DFT results

At the BEEF-vdW level, neutral Zn on the Cu site (ZnCu) in RuCuZn$_{2}$ in C2/m, #12 (36-atom cell, chemical potentials of the pure elements) (remark: doubtful: it includes the strain energy of another functional's geometry) shows a formation energy E$_{f}$ of 0.23 eV.

At the rev-vdW-DF2 level, Zn on the Bi site (ZnBi) in monoclinic Ba$_{2}$BiSbO$_{6}$ (1/4 substitution) shows a calculated largest gap near E$_{F}$ of 1.829 eV and a calculated HOMO-LUMO energy gap ΔE$_{HL}$ of 0.000 eV.

At the DFT (PBEsol) level, Zr on the U site (ZrU) in UCuSb in P6$_{3}$/mmc, #194 (1/12 substitution) shows a substitution energy E$_{sub}$ of -0.62 eV.

At the hybrid DFT (HSE06) level, As on the Se site (AsSe) (site 2 of 4) in Hg$_{5}$Zn$_{2}$Se$_{7}$ in P1, #1 (1/14 substitution) shows a substitution energy E$_{sub}$ of 1.72 eV.

According to GFN1-xTB (tight binding), W$_{4}$MoS$_{7}$Se$_{3}$ in Cm, #8 (remark: doubtful: it relaxed to a cell whose proportions differ from the given one's by over 8%) has a calculated largest gap near E$_{F}$ of 1.559 eV and a calculated HOMO-LUMO energy gap ΔE$_{HL}$ of 1.559 eV.

According to EAM (force field), PtAg$_{2}$Cu$_{3}$(11-20) in R3m, #160 (6.8 Å thick) has an E$_{surf}$ of 1.58 J/m2.

At the DFT (r2SCAN) level, neutral interstitial Cs (Cs$_{i}$) in Cs$_{2}$AsTe$_{3}$ in P2$_{1}$/c, #14 (calculated in a cell of 24 atoms) shows a maximum atomic displacement in the host lattice of 1.166 Å.

According to PET-OMat-S (machine-learned potential), a neutral vacant Ga site (VGa) (site 2 of 2) in Ga$_{2}$AlN$_{3}$ in P31m, #157 (36-atom cell, chemical potentials of the pure elements) has a formation energy E$_{f}$ of 7.33 eV.

According to vdW-DF2, α′-Ag$_{3}$In (remark: doubtful) has a density of states within about 0.4 eV of the Fermi energy of 0.381 states/eV per atom.

According to r2SCAN+rVV10, a 2D form of In$_{2}$PbF$_{4}$ in I4/mmm, #139 (2L) has an average distance from each atom to its closest neighbor of 2.461 Å, a thickness t measured between outermost atomic centres of 13.71 Å and an average spacing between adjacent layers of 7.886 Å.

According to DFT (r2SCAN), Bi on the S site (BiS) (site 1 of 3) in BaCu$_{3}$InS$_{4}$ in Ama2, #40 (1/16 substitution) (remark: doubtful: the result may have an error that comes from the set-up or the analysis) has an average distance from the dopant site to its 3 nearest neighbors of 2.648 Å.

At the LDA+SOC level, iron monoboride in Cmcm, #63 shows a density of states within about 0.4 eV of the Fermi energy of 0.858 states/eV per atom, a maximum local spin moment of 1.045 μB and a magnitude of the largest atomic orbital magnetic moment of 0.018 μB. In the lab, FeB (Pnma) shows an ordered moment of 1.1 μB (for Fe, 4 K, magnetisation).